Calculated properties

Crystal, Space group, System, experiment, Method, Remark, Result
cesium hexafluoronickelate(IV), "Fm3̄m, No. 225", "(110) surface, 6.2 Å film", -, DFT (PBE), doubtful: it includes the strain energy of another functional's geometry, surface energy γ 0.18 J m⁻²
ordered In₀.₅GaAl₀.₅O₃, "R3, No. 146", "neutral In-site vacancy, 40-atom cell", -, DFT (PBEsol), -, total spin moment m_s of the cell 2.998 Bohr magnetons; largest local magnetic moment (spin contribution) 0.269 Bohr magnetons
ordered Cs₀.₂₅K₀.₇₅, "P4/mmm, No. 123", -, -, PBE+D3(BJ), -, DOS within ~0.4 eV of E_F 0.882 states/eV per atom
ordered W₁.₅Mo₀.₅S₃O, "Cm, No. 8", -, -, PET-MAD-S 1.6+D3(BJ) (machine-learned potential), -, Hill-averaged shear modulus G_H 37.57 GPa; polycrystalline Young's modulus (Hill) 92.68 GPa; max. Γ phonon freq. (computed cell) 572.3 cm-1; formation energy referenced to the Imm2 phases of W₃MoS₈ and W₃MoO₈ 35.90 meV atom⁻¹; Poisson's ratio from the Hill-averaged bulk and shear moduli 0.234
3R-zinc indium sulfide, -, "Sb-for-S substitution (next to 3 In), 6.25% Sb", "undoped ZnIn2S4 (R3m): band gap 2.86 eV (single crystal, optical absorption at room temperature)", DFT (LDA), "doubtful: the moment doesn't fit the electron count, so bands are partly filled on this k-mesh", calculated largest eigenvalue gap in the neighborhood of the Fermi level 0.520 eV; calculated HOMO-LUMO gap 0.000 eV
Ru₂HgSi, "P4/mmm, No. 123", "(110) surface, 6.2 Å film", -, DFT (PBE), -, E_vac − E_F 4.33 eV
TaMoC₂, "Imm2, No. 44", "(100) surface, 5.9 Å film", -, DFT (r2SCAN), -, DOS within ~0.2 eV of E_F 0.485 states/eV per atom
ordered In₀.₅Al₁.₅O₃, "R3, No. 146", "Ge-for-Al substitution (site 1 of 3), 1 in 12", -, PET-OMAD-S (machine-learned potential), -, substitutional energy 4.65 eV
Be6TeSe5, Cm, -, -, PET-OMat-S (machine-learned potential), -, Hill-averaged shear modulus G_H 50.40 GPa; polycrystalline Young's modulus (Hill) 121.8 GPa; max. Γ phonon freq. (computed cell) 549.5 cm-1; formation energy referenced to the F4̄3m phases of BeSe and BeTe 18.46 meV atom⁻¹; Poisson's ratio from the Hill-averaged bulk and shear moduli 0.208; longitudinal wave speed c_L in a polycrystal 5.586 km/s
MnFeGaAs, "P2₁, No. 4", "(001) surface, 14.0 Å film", -, DFT (PBEsol), -, DOS within ~0.2 eV of E_F 0.790 states/eV per atom; spin polarization ratio near the Fermi energy -30.85 %; largest local magnetic moment (spin contribution) 2.632 Bohr magnetons
BiSb₃Se₃Te₃, "Pm, No. 6", "2D sheet, 1 layer", -, PBE+D3(BJ), -, mean nearest-neighbor separation 2.927 Å; height difference Δz between the highest and lowest atoms 7.356 Å; length of lattice vector a 4.149 Å; cell length b 7.178 Å
HfSSe, "P2/m, No. 10", "2D sheet, 2 layers", -, DFT (PBEsol), -, E_vac − E_VBM 5.72 eV
Ta₂TiC₃, "Immm, No. 71", -, -, DFT (PBEsol), -, calculated VBM–CBM gap 0.00 eV
barium titanate, "Pm3̄m, No. 221", -, volume 12.87 Å³/atom (diffraction), DFT (LDA), -, atomic volume 12.2 A^3/atom
TaW₃S₈, "Pmm2, No. 25", "neutral S-site vacancy (site 4 of 4), 24-atom cell", -, PBE+D3(BJ), -, DOS within ~0.4 eV of E_F 0.259 states/eV per atom
Co₂NiSi₆, "I4/mmm, No. 139", "neutral Si-on-Co antisite defect, 45-atom cell", -, DFT (r2SCAN), -, DOS within ~0.4 eV of E_F 0.181 states/eV per atom